With HSEsol, we obtain for a (110)-oriented film of Ba5Mg4Ga (about 9 Å thick ({110} on the underlying cubic axes), with Al for the outermost Ga) a theoretical band-gap energy of 0.00 eV.
Calculations on the RuRh2Pt (100) surface (space group No. 139) (3.8 Å film) with HISS+SOC yield a theoretical band-gap energy of 0.00 eV.
With HSE06 hybrid DFT, we obtain for the BaZn2AlGe (100) surface (space group No. 107) (13.3 Å film) a theoretical band-gap energy of 0.00 eV.
Calculations on CaPb2SnS4 (space group No. 10) with r2SCAN0 yield a theoretical band-gap energy of 1.30 eV.
Calculations on the (10-10) surface of Hf6ZnSn2 (space group P-62m) (6.6 Å film) with HSE06 hybrid DFT yield a theoretical band-gap energy of 0.00 eV.
With HSE06 hybrid DFT, we obtain for a (0001)-oriented film of Sc2Ni6Si (about 11 Å thick (on the ordered crystal's own axes), with Pt for the outermost Ni) a theoretical band-gap energy of 0.00 eV.
With r2SCAN+D3(BJ)-ATM, we obtain for Li2AcBS4 (space group I-42m) a theoretical band-gap energy of 2.26 eV.
Calculations on Fe2Co3Ni4 (space group No. 12) with HSE06 hybrid DFT yield a theoretical band-gap energy of 0.00 eV.
With sX-LDA, we obtain for the ordered MgS0.2Se0.8 (010) surface (space group No. 71) (5.4 Å film) a theoretical band-gap energy of 2.79 eV.
With WC, we obtain for the (101) surface of Y3AgZn2 (space group P4/mmm) (10.1 Å film) a theoretical band-gap energy of 0.00 eV.
Calculations on the TaNiGa (10-10) surface (space group No. 189) (10.9 Å film) with HISS yield a theoretical band-gap energy of 0.00 eV.
With HSEsol, we obtain for ordered Mg0.75Cd1.25Si (space group No. 215) a theoretical band-gap energy of 0.00 eV.
With HSE12s, we obtain for GaSnBi (space group Cm) a theoretical band-gap energy of 0.00 eV.
Calculations on the (010) surface of PtSbSe (space group Pmn21) (10.3 Å film) with BEEF-vdW yield a theoretical band-gap energy of 0.00 eV.
With HSE06 hybrid DFT, we obtain for the (110) surface of Lu2Zr2O7 (space group C2/m) (16.3 Å film) a theoretical band-gap energy of 4.98 eV.
Experimentally, bulk CaPtAs (I41md) has a band gap of 0 eV (a metal, no gap). Calculations on the CaPtAs (11-20) surface (space group No. 187) (4.2 Å film) with DFT (PBEsol) yield a theoretical band-gap energy of 0.00 eV.
Calculations on MgInBi (space group No. 216) with HSEsol (remark: doubtful: the gap is so narrow that the bands may be crossed or inverted) yield a theoretical band-gap energy of 0.02 eV.
With HSE06 hybrid DFT, we obtain for the (100) surface of Tc2P3 (space group C2/m) (10.2 Å film) a theoretical band-gap energy of 0.00 eV.
With rev-vdW-DF2, we obtain for VIr2Zn (space group No. 123) a theoretical band-gap energy of 0.00 eV.
With HSE06 hybrid DFT, we obtain for the (11-20) surface of Fe2Co2Ni (space group R3m) (7.4 Å film) a theoretical band-gap energy of 0.00 eV.
Calculations on a sheet of BiSbTe3 (space group Pmn21) (2 layers) with vdW-DF-cx yield a theoretical band-gap energy of 0.65 eV.
With HISS, we obtain for the Zr2N2O (101) surface (space group No. 139) (11.3 Å film) a theoretical band-gap energy of 3.70 eV.
Calculations on the (010) surface of MgSnPAs (space group Cc) (4.2 Å film) with HSE06 hybrid DFT yield a theoretical band-gap energy of 2.11 eV.
Calculations on CdGa4P4S (space group No. 8) with HSE06 hybrid DFT yield a theoretical band-gap energy of 2.37 eV.